DFT results

DFT (PBEsol) gives tetragonal W2MoPd3Si3 [#107] (lattice parameters set to W2MoGe3Si3 values) a N(E) within ~0.2 eV of EF of 0.892 states/eV per atom.
DFT-LDA gives rhombohedral La2NP [#166] (biaxial ε∥ = -4.5%, (0001) plane) a N(E) within ~0.2 eV of EF of 0.255 states/eV per atom and an average electron speed at the Fermi level of 3.395 10⁵ m/s.
DFT (PBE) predicts that Heusler MnNi2Ge [#225] has a N(E) within ~0.2 eV of EF of 0.668 states/eV per atom, an average electron speed at the Fermi level of 4.023 10⁵ m/s, a spin polarisation of the electronic states near the Fermi level of -25.50 % and a highest spin moment of any atom of 3.269 μB.
DFT (PBEsol) gives TaWCo6 [P-6m2] (-1% uniaxial strain along [0001]) a N(E) within ~0.2 eV of EF of 0.946 states/eV per atom, an E_strained − E_unstrained of 1.666 meV atom⁻¹ and a σ (uniaxial, tension positive) of -4.807 GPa.
DFT (PBEsol) gives B1 LaSb a N(E) within ~0.2 eV of EF of 0.153 states/eV per atom and an average electron speed at the Fermi level of 5.193 10⁵ m/s.
DFT (PBE) gives trigonal MoWCO [#156] (lattice parameters set to TaWCO values) a N(E) within ~0.2 eV of EF of 0.427 states/eV per atom and an average electron speed at the Fermi level of 2.566 10⁵ m/s.
rVV10 predicts that L12 Cu3Ag [#221] has a N(E) within ~0.2 eV of EF of 0.282 states/eV per atom.
DFT (PBE) predicts that rhombohedral Nb3N2 [#166] (lattice parameters set to Hf3N2 values) has a N(E) within ~0.2 eV of EF of 0.507 states/eV per atom.
AM05 predicts that FeNiB2 [Pmn21] (remark: doubtful) has a N(E) within ~0.2 eV of EF of 0.280 states/eV per atom.
DFT (PBE) predicts that cubic LiCrRu2 [#225] (biaxial ε∥ = -0.5%, (001) plane) has a N(E) within ~0.2 eV of EF of 0.818 states/eV per atom, an average electron speed at the Fermi level of 3.460 10⁵ m/s, an E_strained − E_unstrained of 0.581 meV atom⁻¹ and a mean biaxial stress (tension positive) of -1.432 GPa.
WC gives Fe3Sn [Fm-3m] a N(E) within ~0.2 eV of EF of 0.854 states/eV per atom, an average electron speed at the Fermi level of 3.310 10⁵ m/s, a spin polarisation of the electronic states near the Fermi level of -33.32 % and a highest spin moment of any atom of 2.587 μB. Experiment gives Fe3Sn (P63/mmc) an ordered moment of 2.27 μB (single crystal, for Fe, 2 K, SQUID saturation magnetisation per Fe).
DFT-LDA predicts that A15 V3Pb has a N(E) within ~0.2 eV of EF of 1.474 states/eV per atom.
DFT (PBE) gives tetragonal MoWO5 [#107] (lattice parameters set to TiWO5 values) a N(E) within ~0.2 eV of EF of 0.391 states/eV per atom.
PBE+D3(BJ) predicts that hexagonal WTiO4 [#187] (lattice parameters set to WMoO4 values) (remark: doubtful) has a N(E) within ~0.2 eV of EF of 0.147 states/eV per atom.
r2SCAN+rVV10 gives cubic Ni2CuIn [#216] a N(E) within ~0.2 eV of EF of 0.572 states/eV per atom and an average electron speed at the Fermi level of 5.871 10⁵ m/s.
r2SCAN meta-GGA predicts that cubic Lu3ZrS4 [#221] (remark: doubtful) has a N(E) within ~0.2 eV of EF of 0.553 states/eV per atom.
AM05 predicts that rhombohedral MgSiPAs [#160] (biaxial ε∥ = -3%, (0001) plane) has a N(E) within ~0.2 eV of EF of 0.400 states/eV per atom and an average electron speed at the Fermi level of 4.054 10⁵ m/s.
PBE+rVV10L gives trigonal Co2PdPtNi2 [#156] a N(E) within ~0.2 eV of EF of 1.182 states/eV per atom, a spin polarisation of the electronic states near the Fermi level of -71.52 % and a highest spin moment of any atom of 1.828 μB.
r2SCAN meta-GGA gives tetragonal CrFeZn2 [#123] (remark: not the ground state) a N(E) within ~0.2 eV of EF of 0.423 states/eV per atom, an average electron speed at the Fermi level of 4.398 10⁵ m/s, a spin polarisation of the electronic states near the Fermi level of -41.71 % and a highest spin moment of any atom of 3.200 μB.
r2SCAN+rVV10 gives beta-PtAl a N(E) within ~0.2 eV of EF of 0.315 states/eV per atom and an average electron speed at the Fermi level of 9.916 10⁵ m/s.
r2SCAN meta-GGA predicts that LaPtSb [P-6m2] has a N(E) within ~0.2 eV of EF of 0.370 states/eV per atom, an average electron speed at the Fermi level of 3.637 10⁵ m/s, a Hill-averaged shear modulus GH of 30.79 GPa, a polycrystalline Young's modulus (Hill) of 83.43 GPa, a C11 of 170.6 GPa and a C12 of 130.9 GPa.
DFT (PBE) gives hexagonal ReFeAs [#189] a N(E) within ~0.2 eV of EF of 0.700 states/eV per atom, a spin polarisation of the electronic states near the Fermi level of 24.14 % and a highest spin moment of any atom of 0.330 μB.
DFT (PBE) gives orthorhombic TaIrO4 [#65] (lattice parameters set to TaNbO4 values) a N(E) within ~0.2 eV of EF of 0.392 states/eV per atom, a spin polarisation of the electronic states near the Fermi level of -6.19 % and a highest spin moment of any atom of 0.140 μB.
LDA (VWN) gives SbAlP2 [P-4m2] a N(E) within ~0.2 eV of EF of 0.353 states/eV per atom and an average electron speed at the Fermi level of 5.058 10⁵ m/s.